Compound & Space group & Method & Cell volume per atom [Å³/atom] & observed \\
\hline
Pt$_4$Rh$_7$Ru & #164 & r2SCAN & 14.2 & - \\
Ca$_3$N$_4$Pu & #12 & r2SCAN & 14.6 & - \\
CaMnIn4S8 & R3m & r2SCAN & 23.6 & - \\
O$_3$PbRb$_2$ & #36 & r2SCAN & 20.4 & volume = 20.34 Å³/atom (diffraction) \\
Cu$_2$Pt$_5$Y$_3$ & #127 & r2SCAN & 17.9 & - \\
InMnTi$_2$ & #123 & r2SCAN & 16.8 & - \\
MnO$_{20}$Ru$_4$Sr$_{10}$ & #139 & r2SCAN+U & 13.6 & - \\
GaRu$_5$Y$_6$ & #71 & r2SCAN & 20.0 & - \\
FeSc$_5$ & #12 & r2SCAN & 21.8 & - \\
AtLa$_2$NO & #12 & r2SCAN+rVV10 & 24.7 & - \\
LaRhAsO & P4/nmm & r2SCAN & 18.3 & - \\
CoCr$_2$Ge & #216 & r2SCAN & 12.6 & - \\
AgBaSe$_4$Ta & #11 & r2SCAN+rVV10 & 28.7 & - \\
Ti4NbIr & C2/m & r2SCAN & 16.3 & - \\
Ac$_2$CuO$_6$Sn & #12 & r2SCAN & 13.7 & - \\
GaIr$_2$Mn & #123 & r2SCAN & 13.9 & - \\
Co$_8$Zn & #139 & r2SCAN & 11.1 & - \\
Al$_3$Pd$_2$Sr & #191 & r2SCAN & 18.8 & - \\
AmCdBi2 & I4/mmm & r2SCAN+rVV10 & 28.4 & - \\
CoGa$_3$Hf$_2$ & #8 & r2SCAN & 16.2 & - \\
Cl$_6$CsLiRe & #149 & r2SCAN+rVV10 & 30.1 & - \\
MoNbO$_6$V & #15 & r2SCAN+U & 11.1 & - \\
CdCl$_8$Cs$_3$Tl$_3$ & #166 & r2SCAN+rVV10 & 37.1 & - \\
K4CrPu3S8 & R-3m & r2SCAN+rVV10 & 25.2 & - \\